{"compound": "(001) CoNi2Se4 surface", "space_group": "C2/m", "system": "10.6 Å film", "method": "r2SCAN", "workfunction [eV]": 5.35}
{"compound": "(001) Ti2BN surface", "space_group": "Cmcm", "system": "7.5 Å film", "method": "HSE06", "workfunction [eV]": 3.38}
{"compound": "(100) NbCu2 surface", "space_group": "I4/mmm", "system": "6.8 Å film", "method": "r2SCAN", "workfunction [eV]": 4.29}
{"compound": "Zr2InAl", "space_group": "I4/mmm", "system": "(100) surface, 4.3 Å film", "method": "r2SCAN", "workfunction [eV]": 3.68}
{"compound": "Mg2CuAl", "space_group": "P4mm", "system": "(110) surface, 8.5 Å film", "method": "PBEsol", "workfunction [eV]": 3.93}
{"compound": "ScPd5Ag2", "system": "(100)-oriented film, about 8 Å thick ({110} on the underlying tetragonal axes)", "method": "HSE12", "workfunction [eV]": 4.51}
{"compound": "TaPd3", "space_group": "Pmmn", "system": "(100) surface, 4.5 Å film", "method": "rMS-RPBEl", "workfunction [eV]": 4.91}
{"compound": "(001) Pd3Ag2Sn surface", "space_group": "P2/m", "system": "20.8 Å film", "method": "PBEsol", "workfunction [eV]": 4.80}
{"compound": "(100) Bi2CuO4 surface", "space_group": "I4/mmm", "system": "3.9 Å film", "method": "HISS", "workfunction [eV]": 4.90, "measured": "Bi2CuO4 (P4/ncc): work function = 5.79 eV (film, UPS secondary-electron cutoff)"}
{"compound": "(10-10) Fe surface", "space_group": "P6/mmm", "system": "4.5 Å film", "method": "SCAN+rVV10", "workfunction [eV]": 4.33, "measured": "Fe (bcc, Im-3m): work function = 4.7 eV (photoelectric)"}
{"compound": "ordered SrMg0.5Zn0.5", "system": "(110)-oriented film, about 8 Å thick, with In for the outermost Mg", "method": "HSE06", "workfunction [eV]": 3.01}
{"compound": "(10-10) Hf4In2BN surface", "space_group": "P-3m1", "system": "11.5 Å film", "method": "HISS", "workfunction [eV]": 3.79}
{"compound": "(010) Ca2Zn3Al surface", "space_group": "Cm", "system": "6.7 Å film", "method": "r2SCAN", "workfunction [eV]": 3.68}
{"compound": "(010) ordered W0.5Mo0.5 surface", "space_group": "Cmme", "system": "6.7 Å film", "method": "PBEsol", "workfunction [eV]": 4.84}
{"compound": "(001) Ti2Ta2C3 surface", "space_group": "C2/m", "system": "15.5 Å film", "method": "rMS-RPBEl", "workfunction [eV]": 3.03}
{"compound": "(110) Fe4NiAl5 surface", "space_group": "P4/mmm", "system": "4.0 Å film", "method": "r2SCAN", "workfunction [eV]": 4.45}
{"compound": "(100) Rh8Pt surface", "space_group": "I4/mmm", "system": "8.1 Å film", "method": "r2SCAN+SOC", "workfunction [eV]": 4.38}
{"compound": "(100) Sc2Al3Ge2 surface", "space_group": "C2/m", "system": "14.4 Å film", "method": "HISS", "workfunction [eV]": 4.03}
{"compound": "YNiGe3", "space_group": "Cmmm", "system": "(100) surface, 4.0 Å film", "method": "HSE06", "workfunction [eV]": 4.46}
{"compound": "Y2IrNi", "space_group": "P21/m", "system": "(100) surface, 15.6 Å film", "method": "HSE06", "workfunction [eV]": 2.79}
{"compound": "(11-20) Ag4Cu3Al surface", "space_group": "R3m", "system": "5.6 Å film", "method": "r2SCAN", "workfunction [eV]": 4.19}
{"compound": "TaNb2VC2", "space_group": "P3m1", "system": "(11-20) surface, 4.6 Å film", "method": "HISS+SOC", "workfunction [eV]": 3.31}
{"compound": "La8Ag2Al", "space_group": "C2/m", "system": "(110) surface, 4.9 Å film", "method": "r2SCAN", "workfunction [eV]": 2.83}
{"compound": "(11-20) Sc4Pt3Ga surface", "space_group": "R-3m", "system": "4.6 Å film", "method": "PBEsol", "workfunction [eV]": 3.61}
{"compound": "(110) RhPd5 surface", "space_group": "P4/mmm", "system": "3.9 Å film", "method": "TASK", "workfunction [eV]": 4.51}
{"compound": "(110) NbPd2 surface", "space_group": "I4/mmm", "system": "7.1 Å film", "method": "HSEsol", "workfunction [eV]": 4.72}
{"compound": "MgIr8", "system": "(110)-oriented film, about 12 Å thick ({100} on the underlying cubic axes)", "method": "r2SCAN", "workfunction [eV]": 5.45}
{"compound": "(001) TaPt2 surface", "space_group": "Immm", "system": "12.7 Å film", "method": "vdW-DF-cx", "workfunction [eV]": 4.96}
{"compound": "(110) RuIrO4 surface", "space_group": "I41md", "system": "8.9 Å film", "method": "LDA", "workfunction [eV]": 5.95}
{"compound": "(100) LaFe2PN surface", "space_group": "Cmcm", "system": "5.6 Å film", "method": "PBEsol", "workfunction [eV]": 3.78}
{"compound": "(101) scheelite SmVO4 surface", "system": "9.3 Å film", "method": "PBEsol", "workfunction [eV]": 5.42}
{"compound": "HfZrTaSe6", "space_group": "R3", "system": "two-dimensional crystal, 2 layers", "method": "r2SCAN+D3(BJ)", "workfunction [eV]": 5.04}